Calculated properties

We ran PBE+D3(BJ) on Br$_{2}$ClCuNa$_{2}$ (P3m1) and found that its volume is 21.9 Å3/atom.

When O$_{8}$RhSr$_{4}$Ta (C2/m) ([100]–[010] shear strain: +4.5%) is calculated with PBEsol, the E(ε) − E(0) is 5.265 meV/atom and the σ$_{shear}$ is 2.692 GPa.

We ran PBEsol on a two-dimensional (2D) nanosheet of Se$_{2}$Te$_{2}$VZr and found that its net magnetization is 0.22 μB per atom.

In experiments on Pd (Fm-3m), the shear modulus is 43 GPa (polycrystal), the Young's modulus is 112 GPa, the C11 is 226.2 GPa (280 K), the C12 is 176.1 GPa (0 K, adiabatic), the C44 is 72 GPa (cubic, single crystal, 298 K, adiabatic) and the Poisson's ratio is 0.39 (296 K, annealed). When Pd (Fm$\bar{3}$m) is calculated with GFN1-xTB (tight binding), the G$_{H}$ is 8.46 GPa, the aggregate Young's modulus Y (VRH) is 24.92 GPa, the single-crystal elastic constant C11 is 151.0 GPa, the single-crystal elastic constant C12 is 148.4 GPa, the single-crystal elastic constant C44 is 22.53 GPa and the VRH Poisson's ratio is 0.472.

Measurements on unstrained BaTiO3 (P4mm) find a volume of 12.81 Å³/atom (298 K, diffraction). When tetragonal BaTiO3 (P4mm) (-1.5% biaxial strain in the (100) plane) is calculated with PBEsol, the volume is 12.4 Å3/atom.

We ran GFN1-xTB (tight binding) on wurtzite InAs (P63mc) and found that its lowest zone-center optical phonon frequency (negative if imaginary) is 15.10 cm^-1.

When chalcopyrite AgInSe2 (I-42d) (+2% biaxial strain in the (001) plane) is calculated with PBEsol, the lowest zone-center optical phonon frequency (negative if imaginary) is 26.10 cm^-1.

We ran PET-OMat-S (machine-learned potential) on GaIn$_{5}$N$_{6}$ (P3m1) (uniaxial [11$\bar{2}$0] strain of -2%) and found that its volume is 15.2 Å3/atom.

We ran PBEsol on Al$_{3}$As$_{2}$P (Imm2) and found that its volume is 22.1 Å3/atom.

As measured, unstrained Sb (R-3m) has a highest zone-centre phonon of 150.8 cm⁻¹ (single crystal, 290 K, femtosecond pump-probe reflectivity). When rhombohedral Sb (R$\bar{3}$m) (+2% isotropic strain within the (0001) plane) is calculated with MACE-MPA-0 (machine-learned potential) (remark: without LO-TO splitting), the maximum zone-center phonon frequency (no LO-TO splitting) is 157 cm^-1.

When N$_{2}$SbTh$_{2}$ (I4/mmm) is calculated with PBEsol, the DOS within ~0.2 eV of E$_{F}$ is 0.205 states/eV per atom.

We ran PBE+D3(BJ) on AlI$_{2}$Ti$_{5}$ (I4/mmm) and found that its volume is 21.1 Å3/atom.